DFT results

## MgCu7S5Se3 (P3m1), +0.5% biaxial strain in the (0001) plane
r2SCAN results
atomic volume: 19.0 A^3/atom

## Sc3Cd2In (No. 123), +2.4% biaxial strain in the (100) plane
r2SCAN results
atomic volume: 22.4 A^3/atom

## K3CrO4 (I-42m)
r2SCAN results
atomic volume: 18.3 A^3/atom

## Y9Al3SO2 (P-3m1), -0.75% uniaxial strain along [0001]
r2SCAN results
atomic volume: 22.7 A^3/atom

## PbSnZnSe3 (P3m1)
PET-OMat-S (machine-learned potential) results
remark: doubtful: it relaxed to a cell whose proportions differ from the given one's by over 8%
atomic volume: 27.1 A^3/atom

## C2N2S3 (No. 62)
PET-OMat-S+D3(BJ) (machine-learned potential) results
remark: doubtful: it relaxed to a cell whose proportions differ from the given one's by over 8%
atomic volume: 18.7 A^3/atom
lab value: volume = 19.37 Å³/atom (diffraction)

## La3Pt7Pd2 (No. 166)
PET-OMat-S (machine-learned potential) results
atomic volume: 19.6 A^3/atom

## Sc2Si4O11 (No. 2), at 3 GPa
LDA results
atomic volume: 13.0 A^3/atom

## HfZn3Ga3 (No. 166), -1% biaxial strain in the (0001) plane
HSE06 results
atomic volume: 17.9 A^3/atom

## Ru3Co2Rh3 (No. 25), at 2.5 GPa
PBEsol results
atomic volume: 12.6 A^3/atom

## NaIrF6 (No. 166)
PBEsol results
atomic volume: 13.6 A^3/atom

## Y2Ru3RhB4C2 (C222)
r2SCAN results
atomic volume: 12.4 A^3/atom

## LiSbO2 (P4/nmm)
HSE06 results
atomic volume: 13.5 A^3/atom

## Ba3Sr5Ti8O24 (P4/mmm), +3% biaxial strain in the (110) plane
rigid-ion Morse (force field) results
atomic volume: 12.9 A^3/atom

## Cs3TaSe4 (No. 121)
HSE06 results
atomic volume: 51.4 A^3/atom

## CaZnSeTe (No. 160)
vdW-DF3-opt1 results
atomic volume: 30.8 A^3/atom

## ordered In0.5Al0.5Bi (No. 8)
PBEsol results
atomic volume: 34.9 A^3/atom

## Ga2InB2As5 (No. 44)
r2SCAN results
atomic volume: 19.7 A^3/atom

## Li2InGaSSe3 (P1)
PBEsol results
atomic volume: 23.7 A^3/atom

## alpha-BiFeO3
r²SCAN+rVV10 results
atomic volume: 12.2 A^3/atom
lab value: volume = 12.36 Å³/atom (296 K, diffraction)

## ordered Si0.5Sn0.5 (No. 82)
HSE06 results
atomic volume: 26.7 A^3/atom

## Cu2SiSe3 (Cmc21)
HSE06 results
atomic volume: 21.0 A^3/atom

## FeSi (Pm-3m), -1.5% uniaxial strain along [001]
PBEsol results
atomic volume: 10.1 A^3/atom

## InGaS3 (No. 169), -4.5% uniaxial strain along [0001]
PET-OMat-S (machine-learned potential) results
atomic volume: 24.4 A^3/atom

## KAsS3 (No. 71)
PBEsol results
atomic volume: 26.6 A^3/atom

## Ta2MoTe6 (No. 12)
vdW-DF2 results
atomic volume: 31.1 A^3/atom

## Ca3Y (No. 65)
r2SCAN results
atomic volume: 39.8 A^3/atom

## USbBi (P4/nmm), +2.4% biaxial strain in the (100) plane
SevenNet-0 (machine-learned potential) results
atomic volume: 29.3 A^3/atom

## Sc2ZrCo3 (No. 123)
r2SCAN results
remark: doubtful
atomic volume: 15.9 A^3/atom

## K4InBrCl4 (No. 8)
CHGNet 0.3.0 (machine-learned potential) results
atomic volume: 33.7 A^3/atom

## TaNiAgAl (No. 216)
SevenNet-0 (machine-learned potential) results
atomic volume: 15.3 A^3/atom

## Mo4N3 (No. 12)
r2SCAN results
atomic volume: 10.9 A^3/atom